First-principles data

crystal, symmetry, system, experimental value, method, remark, result
InAsO4·H2O, P-1, -, -, HSE06, -, calculated energy band gap 4.3 eV
RbGe3As3, "Pnma, No. 62", -, -, r2SCAN+rVV10, -, magnetic moment 0.0 μB per atom
half-Heusler SnPdZr, -, (100) surface, -, r2SCAN, may be polar, specific surface energy 1.7 J/m2
NaLaNb2O7, I-4m2, -, -, the RPA on formation and cohesion (on r2SCAN's orbitals), -, ΔEf^RPA -2.97 eV/atom
sarcopside-type nickel phosphate, "P2_1/c, No. 14", -, -, r2SCAN+U, -, compression modulus 113 GPa
RuLuSr2O6 double perovskite, -, -, -, "PBEsol+DMFT at 600 K, paramagnetic", -, largest instantaneous local magnetic moment along one axis from DMFT 2.71 μB; maximum persistent local magnetic moment along one axis in the paramagnetic state (DMFT) 2.41 μB; PM-phase electronic gap within DMFT 1.3 eV
Al2O3, Cmc21, -, -, derived from diffusion Monte Carlo on cohesion (with LDA's fixed nodes) and from the RPA on formation and cohesion (on r2SCAN's orbitals), -, RPA underbinding in the cohesive energy 0.29 eV/atom
Ru2LaGe2, "I4/mmm, No. 139", -, -, r2SCAN, -, cell volume per atom 19 Å³ per atom
Y2Te5O13, "P-1, No. 2", -, -, r2SCAN+U, -, shear modulus μ 28 GPa; Young's modulus (Y) 68 GPa
HfZnN2, "P3m1, No. 156", -, -, r2SCAN, -, magnetic moment 0.0 μB per atom
cobalt oxyfluoride (CoOF), "P2_1, No. 4", -, -, r2SCAN+U, -, magnetic moment 0.0 μB per atom
Zn2SiSe4, "I-42m, No. 121", -, -, r2SCAN, -, cell volume per atom 24 Å³ per atom
ZnGa2GeN4, I-42m, -, "ZnGa2GeN4 (alloy, P63mc): band gap 3.02 eV", HSE06, -, calculated minimum vertical gap between the valence and conduction bands 2.99 eV; calculated energy gap including spin-orbit interaction 2.99 eV
Fe2NdGe2, "I4/mmm, No. 139", -, -, r2SCAN, -, enthalpy of formation -0.5 eV/atom
Kurrol's salt (sodium metaphosphate), "P2_1/c, No. 14", -, volume 13.00 Å³/atom (diffraction), r2SCAN, -, cell volume per atom 13 Å³ per atom
B10F12, I41/a, -, -, diffusion Monte Carlo on cohesion (with LDA's fixed nodes), -, DMC cohesive energy 5.23 eV/atom
W2CuLi2O8, "P-1, No. 2", -, -, r2SCAN+U, -, magnetic moment 0.0 μB per atom
CaBeP, P63/mmc, -, -, r2SCAN, -, calculated energy band gap 0.0 eV
Fe7Sb10O18Br8, "P-1, No. 2", -, -, r2SCAN+U+rVV10, -, compression modulus 32 GPa
MgWRu2, Fm-3m, -, -, r2SCAN, -, magnetic moment 0.0 μB per atom
Sr2BaO3, "Fddd, No. 70", (103) surface, -, r2SCAN, -, specific surface energy 0.5 J/m2
indium antimonide (InSb), -, -, bulk modulus 46.9 GPa, the RPA on the bulk modulus (on r2SCAN's orbitals), -, B_RPA 48 GPa
palladium diarsenide (PdAs2), "C2/c, No. 15", -, "PdAs2 (pyrite, Pa-3): density 7.93 g/cm³ (single crystal, calculated from the measured unit cell)", HSE06, -, calculated minimum vertical gap between the valence and conduction bands 0.96 eV; theoretical density 7.15 g/cm^3; decomposition energy (negative if stable) -124 meV per atom
AuLa4Te3, "Cmmm, No. 65", -, -, r2SCAN+rVV10, -, enthalpy of formation -1.6 eV/atom